Calculated properties

formula & space group & case & theory & remark & result & experimental value \\
\hline
Ca2PtGaO6 & R-3 & under an applied pressure of 4 GPa & r2SCAN & without LO-TO splitting & maximum zone-center phonon frequency (no LO-TO splitting) 768 1/cm & - \\
rock-salt PbSe & - & under biaxial strain of -0.5% in the (110) plane & r²SCAN+rVV10 & - & average volume per atom 28.8 Å3/atom & unstrained PbSe (Fm-3m): volume = 28.71 Å³/atom (diffraction) \\
TiTaWRh & F-43m & - & LDA & doubtful & density of states within about 0.2 eV of the Fermi energy 0.380 states/eV per atom & - \\
Zn2SiO4-III & - & - & DD-PBE0 & - & theoretical VBM–CBM gap 6.30 eV & Zn2SiO4 (willemite, R-3): band gap = 5.4 eV \\